{"formula": "LaMgPd2P2", "sg": "P-3m1", "xc": "r2SCAN", "remark": "metallic, and in good metals electrons carry most of the heat", "electronic thermal conductivity by Wiedemann Franz at 300 K [W/(m K)]": 15, "bulk over shear modulus": 3.23, "longitudinal sound speed [km/s]": 4.53, "transverse sound speed [km/s]": 2.12, "mean sound speed [km/s]": 2.39, "Debye temperature [K]": 269, "minimum lattice thermal conductivity [W/(m K)]": 0.70}
{"formula": "FeIr₃", "sg": "Pm3̄m", "xc": "r2SCAN", "remark": "metallic, and in good metals electrons carry most of the heat", "electronic thermal conductivity by Wiedemann Franz at 300 K (PBEsol) [W/(m K)]": 37, "bulk over shear modulus": 1.89, "longitudinal sound speed [km/s]": 5.24, "transverse sound speed [km/s]": 2.92, "mean sound speed [km/s]": 3.25, "Debye temperature [K]": 404, "minimum lattice thermal conductivity [W/(m K)]": 1.1}
{"formula": "TmCd₂", "sg": "P6/mmm", "xc": "r2SCAN", "remark": "metallic, and in good metals electrons carry most of the heat", "electronic thermal conductivity by Wiedemann Franz at 300 K [W/(m K)]": 31, "bulk over shear modulus": 1.79, "longitudinal sound speed [km/s]": 3.49, "transverse sound speed [km/s]": 1.97, "mean sound speed [km/s]": 2.19, "Debye temperature [K]": 228, "minimum lattice thermal conductivity [W/(m K)]": 0.51}
{"formula": "ordered Zr₃In₀.₂₅Al₀.₇₅", "sg": "P4/mmm", "xc": "r2SCAN", "remark": "metallic, and in good metals electrons carry most of the heat", "electronic thermal conductivity by Wiedemann Franz at 300 K [W/(m K)]": 16, "bulk over shear modulus": 1.76, "longitudinal sound speed [km/s]": 5.33, "transverse sound speed [km/s]": 3.03, "mean sound speed [km/s]": 3.37, "Debye temperature [K]": 362, "minimum lattice thermal conductivity [W/(m K)]": 0.82}
{"formula": "Zr₈C₄O₃", "sg": "C2/m", "xc": "r2SCAN", "remark": "metallic, and in good metals electrons carry most of the heat", "electronic thermal conductivity by Wiedemann Franz at 300 K [W/(m K)]": 15, "bulk over shear modulus": 1.61, "longitudinal sound speed [km/s]": 7.35, "transverse sound speed [km/s]": 4.28, "mean sound speed [km/s]": 4.75, "Debye temperature [K]": 595, "minimum lattice thermal conductivity [W/(m K)]": 1.6}
{"formula": "LaPdGe₂Si", "sg": "I4mm", "xc": "r2SCAN", "remark": "metallic, and in good metals electrons carry most of the heat", "electronic thermal conductivity by Wiedemann Franz at 300 K [W/(m K)]": 42, "bulk over shear modulus": 2.22, "longitudinal sound speed [km/s]": 4.80, "transverse sound speed [km/s]": 2.55, "mean sound speed [km/s]": 2.85, "Debye temperature [K]": 314, "minimum lattice thermal conductivity [W/(m K)]": 0.76}
{"formula": "Ba₂Ni₅Ge₄", "sg": "C2/m", "xc": "r2SCAN", "remark": "metallic, and in good metals electrons carry most of the heat", "electronic thermal conductivity by Wiedemann Franz at 300 K [W/(m K)]": 11, "bulk over shear modulus": 2.50, "longitudinal sound speed [km/s]": 3.95, "transverse sound speed [km/s]": 2.02, "mean sound speed [km/s]": 2.26, "Debye temperature [K]": 252, "minimum lattice thermal conductivity [W/(m K)]": 0.62}
{"formula": "TlCrTe₂", "sg": "P3̄m1", "xc": "r²SCAN+rVV10", "remark": "metallic, and in good metals electrons carry most of the heat", "electronic thermal conductivity by Wiedemann Franz at 300 K (PBEsol) [W/(m K)]": 4.9, "bulk over shear modulus": 1.97, "longitudinal sound speed [km/s]": 3.15, "transverse sound speed [km/s]": 1.73, "mean sound speed [km/s]": 1.93, "Debye temperature [K]": 188, "minimum lattice thermal conductivity [W/(m K)]": 0.40}
{"formula": "PtCuGa₄", "sg": "P4/mmm", "xc": "r2SCAN", "remark": "metallic, and in good metals electrons carry most of the heat", "electronic thermal conductivity by Wiedemann Franz at 300 K [W/(m K)]": 70, "bulk over shear modulus": 3.42, "longitudinal sound speed [km/s]": 4.12, "transverse sound speed [km/s]": 1.89, "mean sound speed [km/s]": 2.13, "Debye temperature [K]": 248, "minimum lattice thermal conductivity [W/(m K)]": 0.67}
{"formula": "Sc₂MgSn", "sg": "P4/mmm", "xc": "r2SCAN", "remark": "metallic, and in good metals electrons carry most of the heat", "electronic thermal conductivity by Wiedemann Franz at 300 K [W/(m K)]": 28, "bulk over shear modulus": 1.50, "longitudinal sound speed [km/s]": 5.38, "transverse sound speed [km/s]": 3.20, "mean sound speed [km/s]": 3.54, "Debye temperature [K]": 375, "minimum lattice thermal conductivity [W/(m K)]": 0.83}
{"formula": "YNiSi3", "sg": "Cmmm", "xc": "r2SCAN", "remark": "metallic, and in good metals electrons carry most of the heat", "electronic thermal conductivity by Wiedemann Franz at 300 K [W/(m K)]": 25, "bulk over shear modulus": 1.36, "longitudinal sound speed [km/s]": 7.31, "transverse sound speed [km/s]": 4.45, "mean sound speed [km/s]": 4.92, "Debye temperature [K]": 578, "minimum lattice thermal conductivity [W/(m K)]": 1.4, "experiment": "Debye temperature 466 K (orthorhombic Cmmm, single crystal, calorimetric, thermal relaxation calorimetry)"}
{"formula": "Co₂FeGa", "sg": "P4/mmm", "xc": "r2SCAN", "remark": "metallic, and in good metals electrons carry most of the heat", "electronic thermal conductivity by Wiedemann Franz at 300 K (PBEsol) [W/(m K)]": 67, "bulk over shear modulus": 1.95, "longitudinal sound speed [km/s]": 6.15, "transverse sound speed [km/s]": 3.39, "mean sound speed [km/s]": 3.78, "Debye temperature [K]": 499, "minimum lattice thermal conductivity [W/(m K)]": 1.4}
{"formula": "Zn (zinc metal)", "sg": "C2/m", "xc": "r2SCAN", "remark": "metallic, and in good metals electrons carry most of the heat", "electronic thermal conductivity by Wiedemann Franz at 300 K [W/(m K)]": 86, "bulk over shear modulus": 1.98, "longitudinal sound speed [km/s]": 4.19, "transverse sound speed [km/s]": 2.30, "mean sound speed [km/s]": 2.57, "Debye temperature [K]": 314, "minimum lattice thermal conductivity [W/(m K)]": 0.83, "experiment": "Zn (P63/mmc): longitudinal speed of sound 4.21 km/s (298 K), transverse speed of sound 2.41 km/s (293 K, isotropic solid), mean speed of sound 2.708 km/s (Debye average of CRC Handbook measured speeds); Zn (phase not stated): Debye temperature 321 K (1 to 20 K, calorimetric)"}
{"formula": "Ti₃Ge", "sg": "I4/mmm", "xc": "r2SCAN", "remark": "metallic, and in good metals electrons carry most of the heat", "electronic thermal conductivity by Wiedemann Franz at 300 K [W/(m K)]": 15, "bulk over shear modulus": 1.79, "longitudinal sound speed [km/s]": 6.15, "transverse sound speed [km/s]": 3.48, "mean sound speed [km/s]": 3.87, "Debye temperature [K]": 456, "minimum lattice thermal conductivity [W/(m K)]": 1.1}
{"formula": "ScIrZn₂", "sg": "I4/mmm", "xc": "r2SCAN", "remark": "metallic, and in good metals electrons carry most of the heat", "electronic thermal conductivity by Wiedemann Franz at 300 K (PBEsol) [W/(m K)]": 41, "bulk over shear modulus": 2.68, "longitudinal sound speed [km/s]": 4.66, "transverse sound speed [km/s]": 2.33, "mean sound speed [km/s]": 2.61, "Debye temperature [K]": 314, "minimum lattice thermal conductivity [W/(m K)]": 0.85}
{"formula": "Ca₂NiGa", "sg": "R3m", "xc": "r²SCAN+rVV10", "remark": "metallic, and in good metals electrons carry most of the heat", "electronic thermal conductivity by Wiedemann Franz at 300 K (r2SCAN) [W/(m K)]": 30, "bulk over shear modulus": 4.40, "longitudinal sound speed [km/s]": 3.54, "transverse sound speed [km/s]": 1.48, "mean sound speed [km/s]": 1.67, "Debye temperature [K]": 166, "minimum lattice thermal conductivity [W/(m K)]": 0.40}
{"formula": "Y₃PdAl₅", "sg": "P6̄2m", "xc": "r2SCAN", "remark": "metallic, and in good metals electrons carry most of the heat", "electronic thermal conductivity by Wiedemann Franz at 300 K [W/(m K)]": 31, "bulk over shear modulus": 1.37, "longitudinal sound speed [km/s]": 6.21, "transverse sound speed [km/s]": 3.78, "mean sound speed [km/s]": 4.18, "Debye temperature [K]": 453, "minimum lattice thermal conductivity [W/(m K)]": 1.0}
{"formula": "Pb", "sg": "Fm-3m", "xc": "r2SCAN", "remark": "metallic, and in good metals electrons carry most of the heat", "electronic thermal conductivity by Wiedemann Franz at 300 K [W/(m K)]": 40, "bulk over shear modulus": 4.16, "longitudinal sound speed [km/s]": 2.30, "transverse sound speed [km/s]": 0.98, "mean sound speed [km/s]": 1.11, "Debye temperature [K]": 105, "minimum lattice thermal conductivity [W/(m K)]": 0.24, "experiment": "longitudinal speed of sound 2.16 km/s (298 K, annealed), transverse speed of sound 700 m/s (rolled), Debye temperature 88 K (approximate value)"}
{"formula": "ScZrNi₂Al₄", "sg": "Amm2", "xc": "r2SCAN", "remark": "metallic, and in good metals electrons carry most of the heat", "electronic thermal conductivity by Wiedemann Franz at 300 K [W/(m K)]": 40, "bulk over shear modulus": 1.51, "longitudinal sound speed [km/s]": 7.05, "transverse sound speed [km/s]": 4.18, "mean sound speed [km/s]": 4.63, "Debye temperature [K]": 551, "minimum lattice thermal conductivity [W/(m K)]": 1.4}
{"formula": "Li₃Pb", "sg": "Fm3̄m", "xc": "r2SCAN", "remark": "metallic, and in good metals electrons carry most of the heat", "electronic thermal conductivity by Wiedemann Franz at 300 K [W/(m K)]": 47, "bulk over shear modulus": 1.59, "longitudinal sound speed [km/s]": 3.14, "transverse sound speed [km/s]": 1.84, "mean sound speed [km/s]": 2.04, "Debye temperature [K]": 229, "minimum lattice thermal conductivity [W/(m K)]": 0.54}
{"formula": "Cu₂ZrSn", "sg": "P6₃/mmc", "xc": "r2SCAN", "remark": "metallic, and in good metals electrons carry most of the heat", "electronic thermal conductivity by Wiedemann Franz at 300 K [W/(m K)]": 28, "bulk over shear modulus": 2.32, "longitudinal sound speed [km/s]": 4.92, "transverse sound speed [km/s]": 2.57, "mean sound speed [km/s]": 2.88, "Debye temperature [K]": 334, "minimum lattice thermal conductivity [W/(m K)]": 0.85}
{"formula": "ScNi₂Si₂", "sg": "I4/mmm", "xc": "r2SCAN", "remark": "metallic, and in good metals electrons carry most of the heat", "electronic thermal conductivity by Wiedemann Franz at 300 K [W/(m K)]": 46, "bulk over shear modulus": 2.29, "longitudinal sound speed [km/s]": 6.82, "transverse sound speed [km/s]": 3.58, "mean sound speed [km/s]": 4.01, "Debye temperature [K]": 498, "minimum lattice thermal conductivity [W/(m K)]": 1.4}
{"formula": "Sc₃AgGa₅", "sg": "P6̄2m", "xc": "r2SCAN", "remark": "metallic, and in good metals electrons carry most of the heat", "electronic thermal conductivity by Wiedemann Franz at 300 K [W/(m K)]": 11, "bulk over shear modulus": 1.82, "longitudinal sound speed [km/s]": 5.13, "transverse sound speed [km/s]": 2.89, "mean sound speed [km/s]": 3.21, "Debye temperature [K]": 367, "minimum lattice thermal conductivity [W/(m K)]": 0.89}
{"formula": "ScS (scandium monosulphide)", "sg": "P6₃/mmc", "xc": "r2SCAN", "remark": "metallic, and in good metals electrons carry most of the heat", "electronic thermal conductivity by Wiedemann Franz at 300 K [W/(m K)]": 16, "bulk over shear modulus": 1.66, "longitudinal sound speed [km/s]": 7.34, "transverse sound speed [km/s]": 4.24, "mean sound speed [km/s]": 4.71, "Debye temperature [K]": 538, "minimum lattice thermal conductivity [W/(m K)]": 1.3}